Computed values

Task: estimate the DFT-r2SCAN result for laitakarite (Bi₄Se₃).
Answer: atomic volume 31.7 A^3/atom
In the lab, it shows a volume of 30.08 Å³/atom (diffraction).

Task: estimate the DFT-r2SCAN result for Ca7NiGe (P-6m2).
Answer: calculated band gap Eg 0.00 eV

Q: What does RPBE give for ordered LiMgHg₀.₅Cd₂.₅ (Amm2) (compare: elements)?
A: The volume V from the Hammer–Hansen–Nørskov functional (RPBE) is 21.62 A^3/atom and the formation energy computed using the RPBE functional is -0.144 eV atom⁻¹.

Q: What does DFT-HSE06 give for chalcopyrite copper gallium sulfide?
A: The calculated band gap Eg is 2.20 eV.
In experiments on CuGaS2 (I-42d), the band gap is 2.5 eV (chalcopyrite).

Task: estimate the DFT-r2SCAN result for NaAu3Se2 (P-3m1).
Answer: D_calc 7.96 g/cm^3, E_compound − E_competing phases 82 meV/atom and cohesive energy 3.06 eV atom⁻¹

Task: estimate the DFT-r2SCAN result for PaRhP (P6̄m2) (element: Rh).
Answer: mean Rh 3d5/2 core-level shift due to screening 0.43 eV

Q: What does DFT-r2SCAN give for SrMg₈Pt (P4/m)?
A: The α_sol (flat surface) is 22 %, the Q_LSP (−ε′/ε″) at 633 nm is 1.52, the R(633 nm) is 77 % and the daylight transmittance at a film thickness of 10 nm is 35 %.

Task: estimate the rev-vdW-DF2 result for In2(NO2)Cl5 (Amm2).
Answer: E_form -0.98 eV atom⁻¹

Q: What does r2SCAN+rVV10 give for Li₉Br₇Cl₂ (Fm3̄m)?
A: The D_calc is 3.31 g/cm^3, the E_compound − E_competing phases is 7 meV/atom and the cohesive energy is 3.35 eV atom⁻¹.

Task: estimate the DFT-r2SCAN result for Na3BaMgSn (P4/nmm).
Answer: magnetization M 0.00 Bohr magnetons per atom

Q: What does DFT-r2SCAN give for LiMg₄Sb₃ (R3̄m)?
A: The minimum directional electron effective mass is 0.21 m_0, the heaviest principal electron mass is 1.37 m_0, the electron DOS mass is 1.02 m_0, the CB to CB+1 separation ΔE at the CBM k-point is 0.72 eV, the smallest vertical gap to the next band up among states near the conduction band edge is 0.30 eV and the smallest principal effective mass of holes is 0.16 m_0.

Q: What does PET-MAD, harmonic, on a structure that the potential relaxed and DFT didn't give for Na₂LiPO₄ (I4̄)?
A: The lowest zone-center optical phonon frequency (MLIP, imaginary shown as negative) is 111 cm⁻¹, the ML-potential frequency of the top Gamma-point phonon excluding the LO shift is 992 cm⁻¹, the phonon ω_min over cell-doubling q (ML potential, < 0 if imaginary) is -10 cm⁻¹, the most negative phonon frequency (MLIP, 0 if no imaginary modes) is -44 cm⁻¹ and the highest phonon frequency from a machine-learned interatomic potential is 1078 cm⁻¹.

Q: What does phonons at Γ and the response to a field (r2SCAN) give for RbSnSiH (P3m1) (temperature: 300, bands: hse06, carriers: electrons, doping: 19)?
A: The static dielectric constant used in AMSET is 10.2 and the effective energy of the polar optical phonons is 21 meV.

Task: estimate the DFT-r2SCAN result for OsP₂O (P2₁/m).
Answer: E_form -0.82 eV atom⁻¹

Q: What does the Bethe-Salpeter equation (on r2SCAN's bands) give for RbSbSeS (Cc)?
A: The BSE binding energy of the lowest singlet exciton is 0.378 eV, the splitting between the lowest singlet and the lowest bright exciton is 134 meV, the total oscillator strength f_tot of the first bright exciton is 0.59 per nm³ and the f_osc (first bright exciton, optimal polarization) is 1.8 per nm³.

Q: What does DFT-r2SCAN give for Cs2Tl2V2O7 (P-3m1)?
A: The electron effective mass is 1.62 m_0.

Task: estimate the DFT-r2SCAN result for Hf₂TaAgCd (I4mm).
Answer: magnetization M 0.00 Bohr magnetons per atom

Task: estimate the DFT-HSE06 result for Mg4H7F (Cm).
Answer: E_form -0.61 eV atom⁻¹

Task: estimate the PET-OMAD, harmonic (on a structure that the potential relaxed and DFT didn't) result for Tl₂YCuSe₃ (R3m) (element: Cu).
Answer: lowest zone-center optical phonon frequency (MLIP, imaginary shown as negative) 33 cm⁻¹, ML-potential frequency of the top Gamma-point phonon excluding the LO shift 209 cm⁻¹, phonon ω_min over cell-doubling q (ML potential, < 0 if imaginary) 20 cm⁻¹, most negative phonon frequency (MLIP, 0 if no imaginary modes) 0 cm⁻¹, highest phonon frequency from a machine-learned interatomic potential 237 cm⁻¹ and first moment of the normalised phonon DOS from a machine-learned potential 102 cm⁻¹

Task: estimate the DFT-r2SCAN result for TmAgSn (P6₃mc).
Answer: E_form -0.61 eV atom⁻¹

Q: What does DFT-r2SCAN give for CsLiBr2 (P4/nmm)?
A: The E_form is -1.89 eV atom⁻¹.

Q: What does Boltzmann equation in r2SCAN give for alpha-PbO2-type zinc fluoride?
A: The mean phonon thermal conductivity at 300 K calculated with the r2SCAN functional is 5.12 W m⁻¹ K⁻¹.

Task: estimate the a learned potential, harmonic, on a structure that the potential relaxed and DFT didn't result for Nb₆Sn₂B (P6̄2m) (element: Sn).
Answer: lowest zone-center optical phonon frequency (MLIP, imaginary shown as negative) 94 cm⁻¹, ML-potential frequency of the top Gamma-point phonon excluding the LO shift 578 cm⁻¹, phonon ω_min over cell-doubling q (ML potential, < 0 if imaginary) 63 cm⁻¹, most negative phonon frequency (MLIP, 0 if no imaginary modes) 0 cm⁻¹, highest phonon frequency from a machine-learned interatomic potential 601 cm⁻¹ and first moment of the normalised phonon DOS from a machine-learned potential 211 cm⁻¹

Task: estimate the DFT-r2SCAN result for CaMgCd₂ (Fm3̄m).
Answer: D_calc 5.02 g/cm^3, E_compound − E_competing phases 5 meV/atom, cohesive energy 1.76 eV atom⁻¹ and DOS(EF) 0.52 per eV per atom